crystal	symmetry	system	theory	remark	work function φ [eV]	experiment
hcp yttrium (0001) surface	P6₃/mmc	d_slab = 16.7 Å	LDA	-	2.72	Y (P63/mmc): work function 3.1 eV (photoelectric measurement)
Zr₂IrAuSn₂ (112̄0) surface	R3m	d_slab = 9.0 Å	PBE	-	4.12	-
Fe₃CoB₂ (110) surface	Fmm2	d_slab = 7.2 Å	PBE	-	4.33	-
NbReSi (101̄0) surface	P6̄2m	d_slab = 11.9 Å	AM05	-	4.20	-
MoGeSi (010) surface	Fdd2	d_slab = 6.6 Å	PBEsol	-	4.35	-
HfNiSi₂ (100) surface	Pmn2₁	d_slab = 7.7 Å	WC	-	4.02	-
In₂SbBi	P4mm	2D form, 2 ML	rVV10	-	4.86	-
ordered W₀.₈Mo₀.₂ (010) surface	Fmmm	d_slab = 4.5 Å	r²SCAN	-	4.62	-
fcc indium (001) surface	-	d_slab = 14.4 Å	PBE	-	3.92	In (I4/mmm): work function 4.15 eV (polycrystal)
PdZn (112̄0) surface	R3̄m	d_slab = 7.1 Å	PBE	-	4.36	-
CoAgSb₂ (101̄0) surface	P3̄m1	d_slab = 10.4 Å	PBEsol	-	4.51	-
ordered PdGe₀.₅Si₀.₅ (010) surface	P2₁/m	d_slab = 6.9 Å	PBEsol	-	4.58	-
ordered Ba₀.₇₅Sr₀.₂₅ (110) surface	Fm3̄m	d_slab = 10.3 Å	rSCAN	-	2.57	-
Ru₂Rh (001) surface	Cmcm	d_slab = 4.3 Å	optB88-vdW	-	5.30	-
Fe2Ni	I4/mmm	(110) surface, 3.5 Å film	PBEsol	-	4.62	-
rammelsbergite (NiAs2)	Pnnm	(100) surface, 4.7 Å film	PBE	-	4.63	-
orthorhombic molybdenum digermanide (010) surface	-	d_slab = 5.2 Å	PBEsol	-	4.52	-
orthorhombic NiGe	Pnma	(010) surface, 7.0 Å film	revPBE	-	4.42	-
L12 Ni₃Fe (111) surface	Pm3̄m	d_slab = 4.1 Å	BLYP	-	4.49	-
strontium digermanide (112̄0) surface	P3̄m1	d_slab = 12.5 Å	WC	-	3.55	-
GeO2	-	(100) film, about 11 Å thick, with S for the outermost O	PBEsol	doubtful	5.21	-
WMoN2	P-6m2	(11-20) surface, 4.3 Å film	r2SCAN+rVV10	-	4.36	-
AgPdMn₂As₂ (001) surface	P4̄m2	d_slab = 6.5 Å	PBEsol	not the ground state	4.21	-
WMoTe3S	-	sheet	optB88-vdW	doubtful	4.44	-